CdCu2O3 (space group I-4m2); PBE; atomic volume 12.8 A^3/atom
CoIr7Zr4 (space group C2/m); BLYP; calculated E_gap 0.00 eV
Nb2W3 (space group I4/mmm); LAK; electronic density of states near the Fermi level (within about 0.2 eV) 0.504 states/eV per atom
B3 AlP; PBEsol; atomic volume 20.5 A^3/atom
ordered W0.25Mo0.75O3, ultrathin sheet, ε_biax = -1% in plane; LDA (remark: doubtful); ionization potential (IP) 8.82 eV
Ga2MgSb2 (space group R-3m); WC; electronic density of states near the Fermi level (within about 0.2 eV) 0.144 states/eV per atom
zinc-blende SZn (space group F-43m), +1% uniaxial deformation along [111]; MACE-MPA-0 (machine-learned potential); atomic volume 20.3 A^3/atom [measured: unstrained SZn (F-43m): volume 19.09 Å³/atom (diffraction)]
CHfO6Si (space group P1), +3% biaxial strain parallel to (100); PET-OMat-S+D3(BJ) (machine-learned potential); atomic volume 12.5 A^3/atom
CuSbTe2 (space group R3m); PBE; atomic volume 32.7 A^3/atom
MoSe8Sn2V (space group P2/m); LDA (remark: doubtful: it includes the strain energy of another functional's geometry); formation energy from the elements -0.38 eV/atom
CdMnTe2 (space group Cm); LDA; effective mass of electrons 1.15 m0
CdI2-type HfSe2; LDA (remark: doubtful: the gap is so narrow that the bands may be crossed or inverted); calculated E_gap 0.14 eV [measured: band gap 1.13 eV (n-type)]